Calculated properties

According to r2SCAN+rVV10, monoclinic InZrI6 [C2] has an electron effective mass of 2.40 m0. According to r²SCAN, orthorhombic LiCl·H2O [Cmcm] has an electron effective mass of 0.48 m0. At the r²SCAN level, Li2Cd2O3 [C2/m] shows an electron effective mass of 0.32 m0. At the r2SCAN+rVV10 level, monoclinic Ti4OTe9I4 [C2/c] shows an electron effective mass of 2.40 m0. At the r2SCAN+rVV10 level, C14H10O2 [P-1] shows an electron effective mass of 15.00 m0. According to r²SCAN, CsCuMgF6 [Imma] has an electron effective mass of 5.80 m0. According to r2SCAN+U, rhombohedral Ag2UBr6 [R-3] has an electron effective mass of 14.00 m0. At the r²SCAN level, orthorhombic LiNdTi2O6 [Pmc2_1] shows an electron effective mass of 3.60 m0. According to r²SCAN, rhombohedral Na4InIr3S8 [R-3m] has an electron effective mass of 0.49 m0. At the r2SCAN+rVV10 level, Fr2YInBr6 [Fm-3m] shows an electron effective mass of 0.80 m0. At the r2SCAN+rVV10 level, monoclinic AgIn5S8 [C2] shows an electron effective mass of 0.21 m0. When AgIn5S8 (alloy, Fd-3m) is measured, the electron mass is 0.2 m_e (fit to temperature-dependent Hall data). According to r2SCAN+rVV10, monoclinic Ba2MgBr6 [P2_1/c] has an electron effective mass of 0.36 m0.